DFT results

In experiments on Ga0.25Al0.75N (alloy, P63mc), the band gap is 5.2 eV (film, doped, 295 K, photoluminescence). DFT (PBEsol) gives monoclinic ordered Ga0.25Al0.75N [Cm] a calculated band gap of 3.5 eV.